Calculated properties

We ran r²SCAN on Ag₄SnSiS₂Te₄ in #8 (+3.6% [010] uniaxial strain) and found that its calculated band gap is 0.3 eV.
Experimentally, YNbO4 (monoclinic fergusonite, C2/c) has a band gap of 4.56 eV (powder, 300 K, diffuse reflectance). When tetragonal YNbO4 in I41/a is calculated with mTASK, the calculated band gap is 5.1 eV.
When BaBiPS₄ in #12 is calculated with HSE, the calculated band gap is 0.0 eV.
We ran HSE on Al₂GeSe in #122 (ε_biax = -2.4% in the (001) plane, all other strains zero) and found that its calculated band gap is 1.7 eV.
When Mo₄Co₂CuNi in #25 is calculated with HSE, the calculated band gap is 0.0 eV.
We ran HSEsol on Mg₃Cd₂ZnTe₆ in #115 and found that its calculated band gap is 2.2 eV.
We ran B1WC on In₂Ga₄PSb₅ in #156 and found that its calculated band gap is 0.0 eV.
When Cd₂SnMgO₄ in #44 is calculated with HSEsol, the calculated band gap is 1.0 eV.
We ran GGA-PBEsol on ordered InP₀.₂₅As₀.₇₅ in #38 and found that its calculated band gap is 0.0 eV.
We ran DFT-LDA on Cu₂ZnO₄ in #88 ((001) biaxial strain, ε = +1.2%) and found that its calculated band gap is 0.5 eV.
We ran BEEF-vdW on TaTiMoPd in #99 and found that its calculated band gap is 0.0 eV.
When cubic AgTaO₃ (same cell size and shape as KTaO₃) is calculated with B3LYP, the calculated band gap is 3.7 eV.
We ran TM on PuAl in #123 and found that its calculated band gap is 0.0 eV.
When Sr₂Zr₃O₈ in #12 is calculated with DFT-LDA, the calculated band gap is 3.9 eV.
We ran HSE on Mg₂SnHg₂Se₅ in #160 and found that its calculated band gap is 0.0 eV.
When PbSrSc₄O₈ in #162 is calculated with DFT-LDA, the calculated band gap is 3.3 eV.